{"formula": "SrV2F12", "sg": "C2/c, monoclinic", "xc": "a learned potential, on a structure that the potential relaxed and DFT didn't", "volume by a learned potential, on a structure that it relaxed and DFT didn't [Å³ per atom]": 13.21, "formation energy by a learned potential, on a structure that it relaxed and DFT didn't [eV per atom]": -2.963, "energy above rivals by a learned potential, on a structure that it relaxed and DFT didn't [meV per atom]": 11}
{"formula": "Zn2Ta2O7", "sg": "P-1, triclinic", "xc": "a learned potential, on a structure that the potential relaxed and DFT didn't", "volume by a learned potential, on a structure that it relaxed and DFT didn't [Å³ per atom]": 12.39, "formation energy by a learned potential, on a structure that it relaxed and DFT didn't [eV per atom]": -2.643, "energy above rivals by a learned potential, on a structure that it relaxed and DFT didn't [meV per atom]": 4}
{"formula": "Ca2Zr5N8", "sg": "C2/m, monoclinic", "xc": "a learned potential, on a structure that the potential relaxed and DFT didn't", "volume by a learned potential, on a structure that it relaxed and DFT didn't [Å³ per atom]": 13.59, "formation energy by a learned potential, on a structure that it relaxed and DFT didn't [eV per atom]": -1.636, "energy above rivals by a learned potential, on a structure that it relaxed and DFT didn't [meV per atom]": 46}
{"formula": "Ca3MoTc4O20", "sg": "C2/c, monoclinic", "xc": "a learned potential, on a structure that the potential relaxed and DFT didn't", "volume by a learned potential, on a structure that it relaxed and DFT didn't [Å³ per atom]": 14.35, "formation energy by a learned potential, on a structure that it relaxed and DFT didn't [eV per atom]": -1.958, "energy above rivals by a learned potential, on a structure that it relaxed and DFT didn't [meV per atom]": 46}
{"formula": "SrTaN2", "sg": "R-3m, rhombohedral", "xc": "a learned potential, on a structure that the potential relaxed and DFT didn't", "volume by a learned potential, on a structure that it relaxed and DFT didn't [Å³ per atom]": 13.05, "formation energy by a learned potential, on a structure that it relaxed and DFT didn't [eV per atom]": -1.133, "energy above rivals by a learned potential, on a structure that it relaxed and DFT didn't [meV per atom]": 112}
{"formula": "HfOS (hafnium oxysulfide)", "sg": "Pca2_1, orthorhombic", "xc": "a learned potential, on a structure that the potential relaxed and DFT didn't", "volume by a learned potential, on a structure that it relaxed and DFT didn't [Å³ per atom]": 15.30, "formation energy by a learned potential, on a structure that it relaxed and DFT didn't [eV per atom]": -2.535, "energy above rivals by a learned potential, on a structure that it relaxed and DFT didn't [meV per atom]": 339}
{"formula": "K2CaPdTeO6", "sg": "C2/c, monoclinic", "xc": "a learned potential, on a structure that the potential relaxed and DFT didn't", "volume by a learned potential, on a structure that it relaxed and DFT didn't [Å³ per atom]": 14.35, "formation energy by a learned potential, on a structure that it relaxed and DFT didn't [eV per atom]": -1.726, "energy above rivals by a learned potential, on a structure that it relaxed and DFT didn't [meV per atom]": 58}
{"formula": "SrZr2RuSb", "sg": "P4/nmm, tetragonal", "xc": "a learned potential, on a structure that the potential relaxed and DFT didn't", "volume by a learned potential, on a structure that it relaxed and DFT didn't [Å³ per atom]": 24.36, "formation energy by a learned potential, on a structure that it relaxed and DFT didn't [eV per atom]": -0.734, "energy above rivals by a learned potential, on a structure that it relaxed and DFT didn't [meV per atom]": 106}
{"formula": "Ti8Ge3N6", "sg": "P-6m2, hexagonal", "xc": "a learned potential, on a structure that the potential relaxed and DFT didn't", "volume by a learned potential, on a structure that it relaxed and DFT didn't [Å³ per atom]": 11.43, "formation energy by a learned potential, on a structure that it relaxed and DFT didn't [eV per atom]": -1.395, "energy above rivals by a learned potential, on a structure that it relaxed and DFT didn't [meV per atom]": 26}
{"formula": "CaGeSiO5", "sg": "Pbam, orthorhombic", "xc": "a learned potential, on a structure that the potential relaxed and DFT didn't", "volume by a learned potential, on a structure that it relaxed and DFT didn't [Å³ per atom]": 10.03, "formation energy by a learned potential, on a structure that it relaxed and DFT didn't [eV per atom]": -2.814, "energy above rivals by a learned potential, on a structure that it relaxed and DFT didn't [meV per atom]": 85}
{"formula": "Ti2Be15Si2", "sg": "R-3m", "xc": "a learned potential, on a structure that the potential relaxed and DFT didn't", "volume by a learned potential, on a structure that it relaxed and DFT didn't [Å³ per atom]": 9.32, "formation energy by a learned potential, on a structure that it relaxed and DFT didn't [eV per atom]": -0.093, "energy above rivals by a learned potential, on a structure that it relaxed and DFT didn't [meV per atom]": 84}
{"formula": "Ti6Pd7Al16", "sg": "F-43m, cubic", "xc": "a learned potential, on a structure that the potential relaxed and DFT didn't", "volume by a learned potential, on a structure that it relaxed and DFT didn't [Å³ per atom]": 15.69, "formation energy by a learned potential, on a structure that it relaxed and DFT didn't [eV per atom]": -0.521, "energy above rivals by a learned potential, on a structure that it relaxed and DFT didn't [meV per atom]": 161}
{"formula": "ScTe (scandium monotelluride)", "sg": "C2/m, monoclinic", "xc": "a learned potential, on a structure that the potential relaxed and DFT didn't", "volume by a learned potential, on a structure that it relaxed and DFT didn't [Å³ per atom]": 27.49, "formation energy by a learned potential, on a structure that it relaxed and DFT didn't [eV per atom]": -1.092, "energy above rivals by a learned potential, on a structure that it relaxed and DFT didn't [meV per atom]": 222, "experiment": "ScTe (P63/mmc): volume = 24.71 Å³/atom (293 K, diffraction)"}
{"formula": "Ba2Ta6Ru51", "sg": "P321", "xc": "a learned potential, on a structure that the potential relaxed and DFT didn't", "volume by a learned potential, on a structure that it relaxed and DFT didn't [Å³ per atom]": 15.70, "formation energy by a learned potential, on a structure that it relaxed and DFT didn't [eV per atom]": -0.009, "energy above rivals by a learned potential, on a structure that it relaxed and DFT didn't [meV per atom]": 89}
{"formula": "Mn8Pd15Ge8O", "sg": "F-43m, cubic", "xc": "a learned potential, on a structure that the potential relaxed and DFT didn't", "volume by a learned potential, on a structure that it relaxed and DFT didn't [Å³ per atom]": 14.55, "formation energy by a learned potential, on a structure that it relaxed and DFT didn't [eV per atom]": -0.511, "energy above rivals by a learned potential, on a structure that it relaxed and DFT didn't [meV per atom]": 94}
{"formula": "Ba5PdIn4P8", "sg": "C2, monoclinic", "xc": "a learned potential, on a structure that the potential relaxed and DFT didn't", "volume by a learned potential, on a structure that it relaxed and DFT didn't [Å³ per atom]": 27.61, "formation energy by a learned potential, on a structure that it relaxed and DFT didn't [eV per atom]": -0.758, "energy above rivals by a learned potential, on a structure that it relaxed and DFT didn't [meV per atom]": 145}
{"formula": "Na2Hf5Ti2N8", "sg": "P-3m1", "xc": "a learned potential, on a structure that the potential relaxed and DFT didn't", "volume by a learned potential, on a structure that it relaxed and DFT didn't [Å³ per atom]": 12.41, "formation energy by a learned potential, on a structure that it relaxed and DFT didn't [eV per atom]": -1.590, "energy above rivals by a learned potential, on a structure that it relaxed and DFT didn't [meV per atom]": 63}
{"formula": "Mg4VO4N", "sg": "I4/mmm, tetragonal", "xc": "a learned potential, on a structure that the potential relaxed and DFT didn't", "volume by a learned potential, on a structure that it relaxed and DFT didn't [Å³ per atom]": 9.16, "formation energy by a learned potential, on a structure that it relaxed and DFT didn't [eV per atom]": -2.627, "energy above rivals by a learned potential, on a structure that it relaxed and DFT didn't [meV per atom]": 111}
{"formula": "LiMg2Ni3", "sg": "P6_3/mmc, hexagonal", "xc": "a learned potential, on a structure that the potential relaxed and DFT didn't", "volume by a learned potential, on a structure that it relaxed and DFT didn't [Å³ per atom]": 13.43, "formation energy by a learned potential, on a structure that it relaxed and DFT didn't [eV per atom]": -0.115, "energy above rivals by a learned potential, on a structure that it relaxed and DFT didn't [meV per atom]": 32}
{"formula": "YZrAl", "sg": "I4/mmm, tetragonal", "xc": "a learned potential, on a structure that the potential relaxed and DFT didn't", "volume by a learned potential, on a structure that it relaxed and DFT didn't [Å³ per atom]": 24.44, "formation energy by a learned potential, on a structure that it relaxed and DFT didn't [eV per atom]": -0.311, "energy above rivals by a learned potential, on a structure that it relaxed and DFT didn't [meV per atom]": 57}
{"formula": "CuO2 (copper peroxide)", "sg": "Pbca, orthorhombic", "xc": "a learned potential, on a structure that the potential relaxed and DFT didn't", "volume by a learned potential, on a structure that it relaxed and DFT didn't [Å³ per atom]": 9.18, "formation energy by a learned potential, on a structure that it relaxed and DFT didn't [eV per atom]": -0.360, "energy above rivals by a learned potential, on a structure that it relaxed and DFT didn't [meV per atom]": 169, "experiment": "CuO2 (Fmmm): volume = 18.93 Å³/atom (diffraction)"}
{"formula": "Sr2Ca3V3O13", "sg": "P-3, trigonal", "xc": "a learned potential, on a structure that the potential relaxed and DFT didn't", "volume by a learned potential, on a structure that it relaxed and DFT didn't [Å³ per atom]": 13.93, "formation energy by a learned potential, on a structure that it relaxed and DFT didn't [eV per atom]": -2.998, "energy above rivals by a learned potential, on a structure that it relaxed and DFT didn't [meV per atom]": -6}
{"formula": "IrSi2", "sg": "Pnnm, orthorhombic", "xc": "a learned potential, on a structure that the potential relaxed and DFT didn't", "volume by a learned potential, on a structure that it relaxed and DFT didn't [Å³ per atom]": 15.26, "formation energy by a learned potential, on a structure that it relaxed and DFT didn't [eV per atom]": -0.385, "energy above rivals by a learned potential, on a structure that it relaxed and DFT didn't [meV per atom]": 152}
{"formula": "Ba4CuTa3N8", "sg": "P2_1/c, monoclinic", "xc": "a learned potential, on a structure that the potential relaxed and DFT didn't", "volume by a learned potential, on a structure that it relaxed and DFT didn't [Å³ per atom]": 17.98, "formation energy by a learned potential, on a structure that it relaxed and DFT didn't [eV per atom]": -1.015, "energy above rivals by a learned potential, on a structure that it relaxed and DFT didn't [meV per atom]": 71}
{"formula": "Hf15TaNi31InAl16", "sg": "Pm, monoclinic", "xc": "a learned potential, on a structure that the potential relaxed and DFT didn't", "volume by a learned potential, on a structure that it relaxed and DFT didn't [Å³ per atom]": 14.01, "formation energy by a learned potential, on a structure that it relaxed and DFT didn't [eV per atom]": -0.595, "energy above rivals by a learned potential, on a structure that it relaxed and DFT didn't [meV per atom]": 40}
{"formula": "CsRu2B2", "sg": "I4/mmm, tetragonal", "xc": "a learned potential, on a structure that the potential relaxed and DFT didn't", "volume by a learned potential, on a structure that it relaxed and DFT didn't [Å³ per atom]": 20.20, "formation energy by a learned potential, on a structure that it relaxed and DFT didn't [eV per atom]": 0.107, "energy above rivals by a learned potential, on a structure that it relaxed and DFT didn't [meV per atom]": 377}
{"formula": "YGe", "sg": "Cmcm, orthorhombic", "xc": "a learned potential, on a structure that the potential relaxed and DFT didn't", "volume by a learned potential, on a structure that it relaxed and DFT didn't [Å³ per atom]": 22.38, "formation energy by a learned potential, on a structure that it relaxed and DFT didn't [eV per atom]": -0.940, "energy above rivals by a learned potential, on a structure that it relaxed and DFT didn't [meV per atom]": 26}
{"formula": "Nb5C4", "sg": "I4/m, tetragonal", "xc": "a learned potential, on a structure that the potential relaxed and DFT didn't", "volume by a learned potential, on a structure that it relaxed and DFT didn't [Å³ per atom]": 12.12, "formation energy by a learned potential, on a structure that it relaxed and DFT didn't [eV per atom]": -0.702, "energy above rivals by a learned potential, on a structure that it relaxed and DFT didn't [meV per atom]": 23}
{"formula": "OsSi (osmium monosilicide)", "sg": "Pm-3m, cubic", "xc": "a learned potential, on a structure that the potential relaxed and DFT didn't", "volume by a learned potential, on a structure that it relaxed and DFT didn't [Å³ per atom]": 12.59, "formation energy by a learned potential, on a structure that it relaxed and DFT didn't [eV per atom]": -0.308, "energy above rivals by a learned potential, on a structure that it relaxed and DFT didn't [meV per atom]": 35, "experiment": "OsSi (P213): formation enthalpy = -65.2 kJ/mol, or -0.338 eV/atom (298 K); OsSi (P213): volume = 13.22 Å³/atom (diffraction)"}
{"formula": "MgNi4Sb2", "sg": "I4/mcm, tetragonal", "xc": "a learned potential, on a structure that the potential relaxed and DFT didn't", "volume by a learned potential, on a structure that it relaxed and DFT didn't [Å³ per atom]": 15.39, "formation energy by a learned potential, on a structure that it relaxed and DFT didn't [eV per atom]": -0.278, "energy above rivals by a learned potential, on a structure that it relaxed and DFT didn't [meV per atom]": 55}
{"formula": "Ta2WC3", "sg": "P6_3/mmc, hexagonal", "xc": "a learned potential, on a structure that the potential relaxed and DFT didn't", "volume by a learned potential, on a structure that it relaxed and DFT didn't [Å³ per atom]": 10.72, "formation energy by a learned potential, on a structure that it relaxed and DFT didn't [eV per atom]": -0.448, "energy above rivals by a learned potential, on a structure that it relaxed and DFT didn't [meV per atom]": 106}
{"formula": "Ni5CuAl2C", "sg": "P4/mmm, tetragonal", "xc": "a learned potential, on a structure that the potential relaxed and DFT didn't", "volume by a learned potential, on a structure that it relaxed and DFT didn't [Å³ per atom]": 10.84, "formation energy by a learned potential, on a structure that it relaxed and DFT didn't [eV per atom]": -0.305, "energy above rivals by a learned potential, on a structure that it relaxed and DFT didn't [meV per atom]": 64}